Simulation summary

r²SCAN predicts that NbPt [P4/mmm] has an atomic volume of 16.2 A^3/atom. r²SCAN gives PdAuAgIn [P42/mmc] an electrical resistivity at 300 K of 7.9 μΩ cm. PET-OMat-S (machine-learned potential) gives HfTi5Fe4Ni2 [I4/mmm] an isotropic aggregate VS of 2.701 km s⁻¹ and a Debye characteristic temperature from elastic data of 378.6 K. PBEsol predicts that Mn2AlSi [P4/mmm] has a mean density of states in a window of roughly ±0.2 eV centred on EF of 0.956 states/eV per atom, a ⟨vF⟩ of 2.682 10⁵ m/s, a spin polarisation near the Fermi level of -75.47 %, a G_VRH of 78.67 GPa, a VRH Young's modulus of 208.3 GPa and a stiffness matrix element C11 of 252.6 GPa. rVV10 gives ZrPtS2Se2 [C2/m] a bulk modulus B0 of 35 GPa. r²SCAN predicts that Ag2HgHfSTe3 [Cm] has a lowest optical phonon frequency at Γ (imaginary shown as negative) of 18.97 1/cm. PBEsol gives Ba2Mg2O2SeTe [P3m1] a me* of 0.27 m_0. PBEsol predicts that Sn2Cd2SSe3 [R3m] has a lowest optical phonon frequency at Γ (imaginary shown as negative) of 48.94 1/cm. r²SCAN gives LiNbO2 [P63/mmc] (+1% biaxial strain in the (10-10) plane) a lattice parameter c of 10.54 angstrom, a density of 5.655 g/cc, a mean nearest-neighbour distance of 2.119 angstrom, a shortest center-to-vertex distance in the Li coordination polyhedron of 2.114 angstrom, a longest Li–neighbour distance in the first coordination sphere of 2.140 angstrom and an εzz (z normal to the (10-10) plane) of -0.355 %. Experimentally, unstrained LiNbO2 (P63/mmc) has a = 2.921, c = 10.459 Å (diffraction). AM05 gives Pt4GaAl3 [P4/mmm] a mean density of states in a window of roughly ±0.2 eV centred on EF of 0.346 states/eV per atom. LDA predicts that InAlGa2TeSe3 [Cm] (+1.6% biaxial strain in (100), no Poisson relaxation) has a strain-induced change in total energy of 4.325 meV atom⁻¹ and an average in-plane stress (tensile positive) of 1.568 GPa. r²SCAN predicts that In5GaAs3PSb2 [P1] (+2.4% biaxial strain in the (010) plane, other dimensions held) (remark: without LO-TO splitting) has a top zone-centre optical mode of 283 1/cm. SevenNet-0 (machine-learned potential) predicts that VIrMn [P63/mmc] has a stiffness matrix element C44 of 25.61 GPa, a polycrystalline Poisson's ratio ν (Hill average) of 0.377, an isotropic aggregate VP of 4.616 km s⁻¹, an isotropic aggregate VS of 2.050 km s⁻¹ and a Debye characteristic temperature from elastic data of 294.7 K. r²SCAN predicts that TaNiAl [Imma] (remark: without LO-TO splitting) has a top zone-centre optical mode of 534 1/cm. OFR2 gives Ba-I a calculated band gap of 0.00 eV. In experiments on it, the band gap is 0 eV (a metal, no gap). PET-MAD-S 1.6+D3(BJ) (machine-learned potential) predicts that Hf2SnSe6 [P-3m1] has an atomic volume of 25.6 A^3/atom. HSE06 gives Zr3PbO8 [C222] (remark: doubtful) a hole conductivity effective mass (directional harmonic mean) of 2.153 m_0. HSE06 gives CaPdAs [P-6m2] (remark: doubtful: it includes the strain energy of another functional's geometry) a formation energy per atom of -1.08 eV per atom. HSE06 gives Ti3CuRh2 [P4/mmm] a formation energy per atom of -0.61 eV per atom. HSE06 gives WSnSSe3 [Pmn21] a calculated band gap of 0.00 eV. PBEsol gives KNaCu2Se2 [P-3m1] a formation energy per atom of -0.63 eV per atom. PET-OMat-S (machine-learned potential) gives Ru2AuGa4 [I4/mmm] a lowest optical phonon frequency at Γ (imaginary shown as negative) of 41.46 1/cm. r²SCAN-L predicts that LiAgSe [Cmme] has an atomic volume of 21.6 A^3/atom. optB88-vdW gives ScBiSe3 [P21/m] a hole conductivity effective mass (directional harmonic mean) of 0.517 m_0.